First-principles data

Pt2Nb3 (P63/mmc, no. 194) by r2SCAN => atomic volume 19 A^3/atom
AlGaSTeSe (P1, no. 1), P1 atomic arrangement with 43% mixed pairs by PET-OMAD-S (machine-learned potential) => E_form -0.6 eV atom⁻¹
SnSc2MgO (P4/mmm, no. 123) by TPSS => density of states N(E) averaged over approximately EF ± 0.2 eV 0.634 states/eV per atom
ScZn2PN4 (I-4, no. 82) by PBEsol => static εr 11
MgSrSb (I4/mmm, no. 139) by LDA (remark: doubtful: it includes the strain energy of another functional's geometry) => E_form -0.8 eV atom⁻¹
AlAg5Zn2 (I4/mmm) by r2SCAN => ρ_calc 8.954 g cm⁻³, mean nearest-neighbour distance 2.759 Å, a 6.374 Å, unit-cell parameter c 6.364 Å, ⟨d⟩ from the Al site to its 14 NNs 2.941 Å
Ga5P3As2 (C2), -3% biaxial strain in the (010) plane, other dimensions held by PBEsol => orientationally averaged effective hole mass (harmonic average) 0.189 m_0, strain-induced change in total energy 23.65 meV/atom, mean in-plane stress σ∥ (positive = tensile) -6.204 GPa
Mn2FeZn3 (P4/mmm) by PBEsol (remark: not the ground state) => net magnetic moment μ 0.4 μB per atom
2H-CuYO2, (0001) in-plane biaxial strain of -4.5%, no out-of-plane cell relaxation by r²SCANh => onset of the high-absorption region (α ≥ 10/μm) 3.905 eV, reflectance at 589 nm 13.90 %, refractive index at a wavelength of 589 nm 2.189, absorption index k at 589 nm 0.000, refractive index at a wavelength of 193 nm 1.618, absorption index k at 193 nm 0.621
Sn3Pt2 (P21/m, no. 11), -1.5% (010) biaxial strain by BEEF-vdW => theoretical electronic band gap 0.0 eV
zirconium diselenide (R-3m, no. 166) by TPSS => theoretical electronic band gap 0.3 eV [experiment: ZrSe2 (1T, P-3m1): band gap = 1.2 eV]
SrMgSn2Se4 (Cmmm), -1.5% biaxial strain in the (100) plane by r²SCAN-L => strain-induced change in total energy 4.081 meV/atom, mean in-plane stress σ∥ (positive = tensile) -1.593 GPa